MS1 gives Lu4S in R-3m a cell volume per atom of 25.8 Å³/atom.

MACE-MPA-0 (machine-learned potential) predicts that Al5Ag in C2/m has a cell volume per atom of 16.7 Å³/atom.

BEEF-vdW gives AuCrO2 in R-3m (remark: not the ground state) a cell volume per atom of 12.6 Å³/atom.

DFT (r2SCAN) predicts that Au3AsTe4 in I-42m (+2.25% biaxial strain in the (001) plane) has a cell volume per atom of 30.9 Å³/atom.

DFT (r2SCAN) gives BaNaBO3 in C2/m a cell volume per atom of 13.5 Å³/atom. In experiments on BaNaBO3 (C2/m), the volume is 13.52 Å³/atom (296 K, diffraction).

Stillinger-Weber (force field) predicts that 15R-ZnS in R3m (+1.2% uniaxial strain along [11-20]) has a cell volume per atom of 19.8 Å³/atom. As measured, unstrained ZnS (15-layer polytype, R3m) has a volume of 19.85 Å³/atom (diffraction).

Stillinger-Weber (force field) predicts that Hg2Cd3Se5 in R3m has a cell volume per atom of 27.9 Å³/atom.

DFT (PBEsol) predicts that Al3InPSb3 in R3m has a cell volume per atom of 28.2 Å³/atom.

MACE-MPA-0 (machine-learned potential) predicts that paramontroseite VO2 in Pnma (+1% biaxial strain in the (001) plane) (remark: doubtful: it relaxed to a cell whose proportions differ from the given one's by over 8%) has a cell volume per atom of 11.5 Å³/atom. Experimentally, unstrained VO2 (Pnma) has a volume of 11.21 Å³/atom (diffraction).

SG4 predicts that PtZrGeSi in Pmn2_1 has a cell volume per atom of 16.3 Å³/atom.

r²SCAN+rVV10 predicts that Ni2LaCaSi4 in Amm2 (at 6 GPa) has a cell volume per atom of 16.4 Å³/atom.

SG4 gives La3Sb2Te in P-3m1 a cell volume per atom of 33.1 Å³/atom.

DFT (r2SCAN) predicts that Zn4Cu6VTa in I4/mmm (at 5 GPa) has a cell volume per atom of 12.4 Å³/atom.

DFT (PBEsol) predicts that Tl2BiOF5 in I4mm has a cell volume per atom of 19.4 Å³/atom.

HSE06+D3(BJ) gives rock-salt CdO a cell volume per atom of 12.6 Å³/atom. Measurements on it find a volume of 12.95 Å³/atom (diffraction).

PET-OMat-S (machine-learned potential) predicts that CdCu2SiS2Te2 in C2 (+2% uniaxial strain along [001]) has a cell volume per atom of 23.8 Å³/atom.

DFT (PBEsol) predicts that NiRhMo in P6_3/mmc has a cell volume per atom of 13.1 Å³/atom.

DFT (PBEsol) gives TiNbO4 in I-4m2 (+1% uniaxial strain along [001]) a cell volume per atom of 12.2 Å³/atom.

OFR2 predicts that C49 HfGe2 (+1.5% biaxial strain in the (001) plane) has a cell volume per atom of 17.8 Å³/atom. Experimentally, unstrained HfGe2 (Cmcm) has a volume of 18.03 Å³/atom (diffraction).

OFR2 predicts that VCu3Se3Te in R3m has a cell volume per atom of 22.0 Å³/atom.

HSE06+D3(BJ) gives ZrPtSSe3 in P3m1 (+2.25% biaxial strain in the (0001) plane) a cell volume per atom of 21.9 Å³/atom.

OFR2 gives AuKRbAs in Ama2 a cell volume per atom of 30.2 Å³/atom.

TM predicts that Al2MoVN4 in P3m1 has a cell volume per atom of 9.0 Å³/atom.

DFT (LDA) predicts that AlAuPd2 in P4/mmm has a cell volume per atom of 14.5 Å³/atom.

hybrid DFT (HSE06) predicts that kesterite SnZnAg2Te4 (+0.75% biaxial strain in the (001) plane) has a cell volume per atom of 32.6 Å³/atom.

DFT (PBEsol) predicts that Cd3Hg3Se5Te in P3m1 (-1% biaxial strain in the (10-10) plane) has a cell volume per atom of 29.2 Å³/atom.

PET-OMat-S (machine-learned potential) predicts that GaRh2V in Fm-3m has a cell volume per atom of 14.0 Å³/atom.

optB88-vdW predicts that AgCaAsO4 in Cmcm has a cell volume per atom of 14.3 Å³/atom.

HISS gives Zr2GeC in R3m a cell volume per atom of 16.3 Å³/atom.

DFT (PBEsol) predicts that Ag5Pt in Cmmm has a cell volume per atom of 16.3 Å³/atom.

HSE12s gives BaRhAl4Si2 in P4/mmm a cell volume per atom of 18.8 Å³/atom.

DFT (PBEsol) gives RhPtIrAl3 in P4mm a cell volume per atom of 13.7 Å³/atom.